Calculated properties

TaSbO5 (Pm)
functional: MACE-MPA-0 (machine-learned potential)
remark: doubtful; without LO-TO splitting
highest zone-center phonon: 854 cm⁻¹

rock-salt TiN (Fm-3m), -1.2% uniaxial strain along [111]
functional: MEAM (force field)
energy relative to the unstrained cell: 1.631 meV/atom
uniaxial stress, positive in tension: -4.514 GPa

cubic BaSnO3, -0.5% uniaxial strain along [001]
functional: r²SCAN
energy relative to the unstrained cell: 0.332 meV/atom
uniaxial stress, positive in tension: -1.283 GPa

cubic SrTiO3 (Pm-3m), +3% biaxial strain in the (001) plane
functional: LDA
remark: without LO-TO splitting
highest zone-center phonon: 566 cm⁻¹
experimental value: unstrained SrTiO3 (cubic perovskite, Pm-3m): highest zone-centre phonon 546 cm⁻¹ (earlier experimental reports)

As4P3Br3, 2D sheet, -2.4% uniaxial strain along a shortest lattice vector
functional: PBEsol
remark: doubtful
electron affinity: 4.4 eV

Er2Co3Ga9 (Cmcm)
functional: PBE
volume: 16 Å³ per atom

GeSnS2Se2, 2D sheet, +1.2% biaxial strain in its plane
functional: PET-OMAD-S (machine-learned potential)
energy relative to the unstrained cell: 3.031 meV/atom
mean in-plane stress, positive in tension: 1.041 N/m

Sc2O3 (C2/m), at 4 GPa
functional: r²SCAN
calculated band gap: 4.3 eV
experimental value: Sc2O3 (Ia-3) at ambient pressure: band gap 5.9 eV (single crystal)

γ-TiCu (P4/nmm), -1.5% uniaxial strain along [110]
functional: revTPSS
density of states within about 0.2 eV of the Fermi level: 0.613 states/eV per atom
mean Fermi velocity: 3.862 10⁵ m/s

chalcopyrite MgSiP2 (I-42d)
functional: SevenNet-l3i5 (machine-learned potential)
shear modulus (Hill average): 28.81 GPa
Young's modulus (Hill average): 75.93 GPa
elastic constant C11: 103.3 GPa
elastic constant C12: 53.95 GPa
elastic constant C13: 58.27 GPa
elastic constant C33: 81.21 GPa

Pb4SSeTe2 (Pmm2)
functional: GFN1-xTB (tight binding)
volume: 27 Å³ per atom

Sb2S3, 2D sheet
functional: SCAN
electron affinity: 4.3 eV

GaSe, 2D sheet
functional: rev-vdW-DF2
electron affinity: 4.0 eV

spinel Y2CdS4, -0.5% biaxial strain in the (001) plane
functional: HSE06@PBE
calculated band gap: 2.1 eV

alpha-SnSe (Pnma), +3.6% shear strain between [001] and [100]
functional: rVV10
calculated smallest direct gap: 0.812 eV
experimental value: unstrained SnSe (orthorhombic, Pnma): smallest direct gap 1.2 eV (300 K)

PbSnSe2 (P4/mmm)
functional: PW91
remark: doubtful
elastic constant C44: 17.83 GPa
Poisson's ratio (Hill average): 0.257
longitudinal speed of sound in a polycrystal: 3.555 km/s
transverse speed of sound in a polycrystal: 2.034 km/s
elastic Debye temperature: 219.3 K